Computed values

compound & space group & system & experiment & theory & result \\
\hline
alpha-quartz GeO2 & P3121 & neutral Ge vacancy, 27-atom cell & - & PBEsol+D3(BJ) & net spin magnetization integrated over the cell 4 μB; largest local spin magnetic moment μ_spin 0.618 μB \\
Ga1 N4 Sc2 Y1 & Pmm2, #25 & - & - & DFT-PBEsol & unit-cell edge length a 3.213 Å; b 4.539 Å; c-axis length 6.407 Å; mass density 5.412 g cm⁻³; avg. NN distance rNN 2.194 Å; average nearest-neighbor distance around Ga (CN = 6) 2.272 Å \\
Cd2 Mg1 Se4 Zn1 & P1, #1 & - & - & DFT-PBEsol & unit-cell edge length a 4.190 Å; b 7.273 Å; c-axis length 7.288 Å \\
hafnium zirconate (1 0 0) & Pmmn, #59 & film thickness 7.2 Å & - & DFT-PBE & E_vac − E_CBM 2.33 eV \\
In3 N1 P2 (112̄0) & P3m1, #156 & film thickness 5.9 Å & - & DFT-HSE06 & theoretical band gap 1.35 eV \\
lithium orthothiogermanate & Cmcm, #63 & - & Li4GeS4 (Pnma): volume = 18.59 Å³/atom (diffraction) & vdW-DF & average volume per atom 20.1 A^3/atom \\
aluminium nitride (1 1 0) & Fm3̄m, #225 & film thickness 15.7 Å & AlN (P63mc): electron affinity = 1.9 eV & DFT-PBE & E_vac − E_CBM 3.28 eV \\
antimony(III) sulfide & R3̄m, #166 & Pb_Sb center, 25% Pb doping, -0.5% biaxial strain in the (0001) plane & - & DFT (LDA) & theoretical gap between the highest occupied and lowest unoccupied levels 0.000 eV \\
Pt1 S2 Se2 Sn1 & C2/m, #12 & two-dimensional structure, 1L & - & PBE+D3(BJ) & theoretical Eg (direct) 1.162 eV \\
Sc2In2AlN5 & Imm2 & (010) surface, 9.1 Å film & - & SevenNet-0 (machine-learned potential) & surface formation energy 0.56 J/m^2 \\
tetragonal BaFe2As2 & I4/mmm & - & - & MACE-MPA-0 (machine-learned potential) & formation energy from the elements -0.53 eV atom⁻¹ \\
titanium orthosilicate (1 0 0) & Pmn2₁, #31 & film thickness 7.0 Å & - & DFT-PBE & theoretical band gap 1.55 eV \\